| crystal | space group | theory | remark | mean atomic volume [Å3/atom] | experiment |
|---|---|---|---|---|---|
| Hf3Ir2RhAl3 | P-62m | r2SCAN meta-GGA | - | 17 | - |
| Bi3SbAsSe2 | P-1 | r2SCAN meta-GGA | - | 31 | - |
| Au1 La2 Ni4 Sb3 | P-4m2 | DFT (PBEsol) | - | 19 | - |
| Cd1 Se4 Sn3 | P4/mmm | r2SCAN meta-GGA | - | 26 | - |
| Fr1 Ga1 S2 | C2/c | DFT (PBEsol) | - | 31 | - |
| Cr8 Mn3 Si5 | Pm-3m | DFT (PBEsol) | doubtful | 11 | - |
| Ge1 Li1 Pt1 Y1 | F-43m | r2SCAN meta-GGA | - | 17 | - |
| Hf1 O4 V1 | Pmmm | DFT (PBEsol) | - | 11 | - |
| Cu2CdGeSSe3 | Cm | HSE06 hybrid DFT | - | 23 | - |
| KPbF2Br | Cmcm | DFT (PBEsol) | - | 22 | - |
| Al1 Cu2 Ga2 Sc1 | Cccm | r2SCAN+SOC | - | 15 | - |
| Mn1 W4 | I4/m | SevenNet-0 (machine-learned potential) | - | 15 | - |
| Pd4 Pt2 Ti1 Zr1 | P4/mmm | DFT (PBEsol) | - | 15 | - |
| Ni2 Pd1 Pt1 Si2 | P4mm | HSE06 hybrid DFT | - | 12 | - |
| K2PtCl6-type Rb2TiCl6 | - | vdW-DF | - | 30 | volume = 27.13 Å³/atom (diffraction) |
| Al1 Ga1 Ni1 Y1 | Cmc2_1 | vdW-DF3-opt2 | - | 17 | - |
| Mo2 Ta2 W5 | Immm | r2SCAN meta-GGA | - | 16 | - |
| Al1 Ru4 Ti3 | Pmmm | r2SCAN+SOC | - | 14 | - |
| SrSiAs2 | I-42d | r2SCAN-L | - | 25 | - |
| PtRh3Al4 | Im-3m | SCAN | - | 13 | - |
| InAl2As3 | Cc | PET-OMat-S (machine-learned potential) | - | 25 | - |
| O5 Se1 Sn1 | C2/c | MACE-MPA-0 (machine-learned potential) | - | 15 | - |
| Fe4 Mn5 Ni1 Pd2 Pt4 | P2/m | DFT (PBEsol) | not the ground state | 13 | - |
| scheelite-type ZrGeO4 | - | vdW-DF3-opt2 | - | 11 | volume = 10.41 Å³/atom (diffraction) |